{"compound": "CrB-type YSi", "space_group": "Cmcm, #63", "method": "optB88-vdW", "V/N [Å^3/atom]": 21.7}
{"compound": "galena (PbS)", "space_group": "Fm-3m", "system": "+3% biaxial strain in the (111) plane", "method": "GGA-PBEsol", "V/N [Å^3/atom]": 26.4, "lab value": "unstrained PbS (Fm-3m): volume = 25.98 Å³/atom (200 K, diffraction)"}
{"compound": "Na3Y2LuS6", "space_group": "C2/m, #12", "method": "GGA-PBEsol", "V/N [Å^3/atom]": 21.8}
{"compound": "H2CdO2", "space_group": "P-3m1", "system": "-1.6% biaxial strain in the (0001) plane", "method": "PET-MAD-S 1.6+D3(BJ) (machine-learned potential)", "V/N [Å^3/atom]": 9.6, "lab value": "unstrained H2CdO2 (Cm): volume = 9.85 Å³/atom (diffraction)"}
{"compound": "ZrGeC2", "space_group": "P3m1, #156", "method": "AM05", "V/N [Å^3/atom]": 14.1}
{"compound": "Li2O", "space_group": "Fm-3m, #225", "system": "P = 5 GPa", "method": "GGA-PBE", "V/N [Å^3/atom]": 7.9, "lab value": "Li2O (Fm-3m) at ambient pressure: volume = 8.19 Å³/atom (diffraction)"}
{"compound": "ZrSiO4", "space_group": "I4_1/amd, #141", "system": "P = 5 GPa", "method": "GGA-PBE", "V/N [Å^3/atom]": 10.9, "lab value": "ZrSiO4 (I41/amd) at ambient pressure: volume = 10.94 Å³/atom (diffraction)"}
{"compound": "zinc-blende InP", "space_group": "F-43m, #216", "method": "GGA-PBE", "V/N [Å^3/atom]": 26.4, "lab value": "volume = 25.27 Å³/atom (diffraction)"}
{"compound": "Na2PdH2", "space_group": "I4/mmm", "method": "GGA-PBEsol", "V/N [Å^3/atom]": 14.0}
{"compound": "antifluorite Na2Se", "system": "(111)-plane biaxial strain: -0.5%", "method": "r²SCAN", "V/N [Å^3/atom]": 25.8, "lab value": "unstrained Na2Se (Fm-3m): volume = 26.31 Å³/atom (diffraction)"}
{"compound": "OsSb2", "space_group": "Pnnm, #58", "method": "GGA-PBEsol", "V/N [Å^3/atom]": 21.3, "lab value": "volume = 21.24 Å³/atom (298 K, diffraction)"}
{"compound": "BeSnS2", "space_group": "P-4m2, #115", "method": "GGA-PBEsol", "V/N [Å^3/atom]": 20.9}
{"compound": "ZnTe", "space_group": "F-43m", "system": "+1% uniaxial strain along [111]", "method": "GGA-PBEsol", "V/N [Å^3/atom]": 28.0, "lab value": "unstrained ZnTe (F-43m): volume = 28.08 Å³/atom (diffraction)"}
{"compound": "body-centered cubic Na", "method": "SevenNet-l3i5 (machine-learned potential)", "V/N [Å^3/atom]": 36.7, "lab value": "volume = 37.98 Å³/atom (78 K, diffraction)"}
{"compound": "ordered ZnS0.5Te0.5", "space_group": "R3m, #160", "method": "GGA-PBE", "V/N [Å^3/atom]": 24.5}
{"compound": "LaPd2Ge2", "space_group": "I4/mmm", "method": "GGA-PBEsol", "V/N [Å^3/atom]": 19.0}